Computed values

PBEsol run on KLaI4 [P4/mmm] finished: G_VRH = 8.56 GPa, Young's modulus (Voigt–Reuss–Hill average) = 22.51 GPa, C11 = 39.67 GPa, C12 = 27.14 GPa, C13 = 8.21 GPa, C33 = 27.00 GPa
LDA run on LaGeBi2 [P4/mmm] (remark: doubtful) finished: average DOS within approximately ±0.2 eV of the Fermi level = 0.645 states/eV per atom, mean Fermi speed = 6.431 10⁵ m/s
r²SCAN+D3(BJ) run on C7Br5N [Pc] (remark: doubtful) finished: hole effective mass (harmonic mean over directions) = 2.050 mₑ
PET-OMat-S (machine-learned potential) run on Sc2GeTe [I-42d] finished: formation energy per atom = -0.52 eV/atom
r2SCAN run on TiRh2Al [Fm-3m] finished: density = 8.307 g/cm^3, nearest-neighbor distance averaged over all atoms = 2.631 Å, unit-cell parameter a = 6.077 Å, mean Rh-site bond distance (CN = 8) = 2.631 Å
r2SCAN run on SrPdO3 [P63/mmc] finished: hole effective mass (harmonic mean over directions) = 2.143 mₑ
r²SCAN-L run on tetragonal WO3 [P4/ncc], +2.4% uniaxial strain along [100] finished: volume = 13.9 Å3/atom; vs measured: unstrained WO3 (P4/ncc): volume 13.74 Å³/atom (diffraction)
MS1 run on beta-HgS, (001)-plane biaxial strain: +0.75% finished: volume = 26.3 Å3/atom; vs measured: unstrained HgS (F-43m): volume 25.05 Å³/atom (diffraction)
r2SCAN run on Zr4Ti2WBi [Amm2] finished: theoretical bandgap energy = 0.00 eV
r2SCAN run on ordered Hf0.5Zr0.5Ta2MoC3 [Pm], ε_biax = +1.5% in the (010) plane, all other strains zero finished: average DOS within approximately ±0.4 eV of the Fermi level = 0.272 states/eV per atom, energy relative to the unstrained structure = 11.46 meV/atom, average in-plane normal stress (+ tensile, − compressive) = 9.475 GPa
LDA run on Cu2SiSe3 [Cm], Imm2 ordering finished: theoretical bandgap energy = 0.00 eV
revTPSS run on Cs3WO8 [I-42m] finished: volume = 19.5 Å3/atom
PBEsol run on Zn4O3S [I-42m] finished: hole effective mass (harmonic mean over directions) = 0.350 mₑ
AM05 run on Li2LaSi2 [P4/mmm] finished: volume = 19.8 Å3/atom
PBEsol run on In3GaBSb5 [R3m] finished: average DOS within approximately ±0.2 eV of the Fermi level = 0.091 states/eV per atom
r2SCAN run on Ga2STe2 [Imm2], (100)-plane biaxial strain: -1.5% finished: electron band mass = 0.30 mₑ
rev-vdW-DF2 run on S [P3221], (11-20)-plane biaxial strain: +4.5% (remark: doubtful: it relaxed to a cell whose proportions differ from the given one's by over 8%) finished: theoretical bandgap energy = 1.31 eV; vs measured: unstrained S (Fddd): band gap 2.5 eV
r2SCAN run on Sc4RhAu2Ga [R-3m], at a pressure of 4.5 GPa finished: unit-cell parameter a = 4.674 Å, unit cell dimension c = 22.80 Å, density = 8.621 g/cm^3, nearest-neighbor distance averaged over all atoms = 2.798 Å, min. Au–1NN distance = 2.794 Å, longest Au–X distance (X = first-shell neighbor) = 3.371 Å
PBEsol run on MgZr2Mo [P4/mmm] finished: volume = 19.9 Å3/atom
mBEEF run on BeCu2ZrS4 [I-42m] (remark: doubtful) finished: hole effective mass (harmonic mean over directions) = 1.274 mₑ
PBEsol run on Sr2HfPbO6 [R3] finished: G_VRH = 45.55 GPa, Young's modulus (Voigt–Reuss–Hill average) = 122.8 GPa, C11 = 251.7 GPa, C12 = 120.9 GPa, C13 = 88.33 GPa
MACE-MPA-0 (machine-learned potential) run on Nb5Rh [C2/m] finished: min. optical phonon freq. at Γ (imag. as negative) = 114.9 cm^-1
r2SCAN run on ScHfP2 [R-3m] finished: B0 = 126 GPa
PET-OMat-S (machine-learned potential) run on Na9PTe3 [Pm-3m] finished: G_VRH = 11.77 GPa, Young's modulus (Voigt–Reuss–Hill average) = 29.76 GPa, C11 = 31.29 GPa, C12 = 15.96 GPa, C44 = 15.68 GPa, Poisson's ratio (Hill) = 0.265